Calculations on Mo2W5 (Fmmm) (+3.6% uniaxial strain along [010]) with vdW-DF2 yield a density of states within about 0.2 eV of the Fermi level of 0.566 states/eV per atom.
With PET-OMAD-S (machine-learned potential), we obtain for Cd3ZnTe4 (Cm) (+3% biaxial strain in the (001) plane) a volume of 33.4 Å³/atom.
Calculations on rock salt GeSe (Fm-3m) with SCAN yield a calculated band gap of 0.00 eV. When GeSe (orthorhombic, Pnma) is measured, the band gap is 1.16 eV.
With DFT-LDA, we obtain for AlAs3Sc2 (P-6m2) a density of states within about 0.2 eV of the Fermi level of 0.201 states/eV per atom.
Calculations on BaO6SrZr2 (Amm2) with rigid-ion Morse (force field) (remark: doubtful) yield a bulk modulus of 181 GPa.
With GGA-PBEsol, we obtain for wurtzite BeTe a calculated smallest direct gap of 2.681 eV. Measurements on BeTe (F-43m) find a smallest direct gap of 4.1 eV (298 K).
With optB88-vdW, we obtain for GaAl5Sb6 (Cm) a hole mass (harmonic mean over directions) of 0.151 m_e.
Calculations on ordered Sn0.5Ge0.5S (P1) with PET-OMat-S (machine-learned potential) (remark: doubtful: it includes the strain energy of another functional's geometry) yield an energy relative to the Pmn21 order of -5.379 meV/atom.
With GGA-PBE, we obtain for NiIrCo (P3m1) (remark: doubtful) a density of states within about 0.4 eV of the Fermi level of 1.348 states/eV per atom and a largest spin moment on one atom of 1.747 μB.
Calculations on VFe2Al (Fm-3m) with revPBE yield a longitudinal speed of sound in a polycrystal of 7.660 km/s, a transverse speed of sound in a polycrystal of 4.507 km/s and an elastic Debye temperature of 651.9 K.
Calculations on β-quartz O2Si (-2% biaxial strain in the (11-20) plane) with r²SCAN yield a mean in-plane stress, positive in tension of -4.409 GPa.
With MACE-MPA-0+D3(BJ) (machine-learned potential), we obtain for Al6GaSb7 (R3m) an elastic constant C44 of 22.38 GPa.
Calculations on a sheet of NbTeSe with DFT-LDA yield a mean distance to the nearest neighbour of 2.627 Å, a height between the outermost atoms of 3.462 Å, a lattice constant a of 3.498 Å and a mean distance from the Te site to its 3 nearest neighbours of 2.771 Å.
With GGA-PBEsol, we obtain for GeO6Si2 (C222) (+3% biaxial strain in the (100) plane) an energy relative to the unstrained cell of 13.05 meV/atom and a mean in-plane stress, positive in tension of 4.842 GPa.
Calculations on Sr2Bi2O4BrCl (Amm2) (-2.25% biaxial strain in the (001) plane, other dimensions held) with GGA-PBEsol (remark: doubtful) yield an electron effective mass of 0.66 m_e.
With SevenNet-0 (machine-learned potential), we obtain for CoCu2Se4Sn (C2) (+3% biaxial strain in the (001) plane) an energy relative to the unstrained cell of 9.412 meV/atom and a mean in-plane stress, positive in tension of 2.147 GPa.
Calculations on Si4TaTi2V (Pmmm) with WC yield a calculated band gap of 0.00 eV.
Calculations on PbSSnTe (Pmn21) (-1% biaxial strain in the (010) plane) with GW (G0W0@PBE) yield a calculated band gap of 0.24 eV.
With MACE-MPA-0+D3(BJ) (machine-learned potential), we obtain for anatase-type O2Sn a volume of 13.8 Å³/atom. In the lab, O2Sn (P42/mnm) shows a volume of 11.91 Å³/atom (diffraction).
Calculations on rock-salt ScN (Fm-3m) (-2.4% uniaxial strain along [110]) with AM05 yield a density of states within about 0.2 eV of the Fermi level of 0.033 states/eV per atom, an energy relative to the unstrained cell of 8.406 meV/atom and a uniaxial stress, positive in tension of -10.07 GPa.
Calculations on SbScSe2Te (R3m) with GGA-PBE yield a calculated band gap of 0.51 eV.
Calculations on Hf3N4 (I-43d) (+2.4% biaxial strain in the (001) plane, other dimensions held) with GGA-PBEsol yield a mean distance to the nearest neighbour of 2.064 Å, a shortest distance from N to its first shell of neighbours of 2.064 Å and a longest distance from N to its first shell of neighbours of 2.073 Å.
With PBE+U, we obtain for Gd3Co6Al2 (Im-3m) a lattice constant a of 8.950 Å.
With B3LYP, we obtain for CaO4Sn3 (Cm) (at 2 GPa) a calculated smallest direct gap of 2.223 eV.